We ran PBEsol on BiNa3O4 (Cmmm, no. 65) (-0.8% isotropic strain within the (001) plane) and found that its calculated energy gap is 0.80 eV. Experiment gives unstrained BiNa3O4 (monoclinic, P2/c) a band gap of 2.61 eV (powder). When Ga2Ca (P6_3/mmc, no. 194) is calculated with r2SCAN, the calculated energy gap is 0.00 eV. We ran PBE on GaBAs2 (R3m, no. 160) (pressure: 3 GPa) and found that its calculated energy gap is 0.25 eV. We ran PBEsol on wurtzite AlSb and found that its calculated energy gap is 0.97 eV. Experiment gives AlSb (phase not stated) a band gap of 1.6 eV (indirect, conduction minimum near X). When HfZr3S8 (Amm2) is calculated with PBE, the calculated energy gap is 0.84 eV. We ran HSE06@PBE on Cd5PbS3Se3 (Cm, no. 8) (shear strain of +1.5% between the [100] and [010] directions) and found that its calculated energy gap is 1.51 eV. We ran PBEsol on Pt4YLaSi4 (Cmmm, no. 65) (+0.5% [100] uniaxial strain) and found that its calculated energy gap is 0.00 eV. When ordered In0.5Ga0.5P0.75As0.25 (Pmm2, no. 25) (-1% [100] uniaxial strain) is calculated with HSE06@PBE, the calculated energy gap is 1.31 eV. When CuPtCo (P3m1, no. 156) (-0.8% isotropic strain within the (0001) plane) is calculated with LDA, the calculated energy gap is 0.00 eV. When Hf2ScKO6 (Amm2, no. 38) is calculated with r2SCAN+rVV10, the calculated energy gap is 3.97 eV. When AgRbO (I4/mmm, no. 139) (-1.5% isotropic strain within the (001) plane) is calculated with rSCAN, the calculated energy gap is 1.89 eV. We ran optB86b-vdW on an atomically thin sheet of ordered W0.5Mo0.5SSe (biaxial in-plane strain ε = +2.25%) and found that its calculated energy gap is 1.19 eV. When ScCuO2 (P-6m2, no. 187) (pressure: 7.5 GPa) is calculated with r2SCAN, the calculated energy gap is 0.00 eV. Experimentally, ScCuO2 (phase not stated) at ambient pressure has a band gap of 3.5 eV. When PdNiSi (F-43m, no. 216) is calculated with WC, the calculated energy gap is 0.00 eV. We ran WC on CuAl2 (Fm-3m) (on the lattice of AuAl2) and found that its calculated energy gap is 0.00 eV. Experiment gives unstrained CuAl2 (CuAl2 type, I4/mcm) a band gap of 0 eV (a metal, no gap). When an atomically thin sheet of ZnTeMoO6 is calculated with PBEsol, the calculated energy gap is 3.02 eV.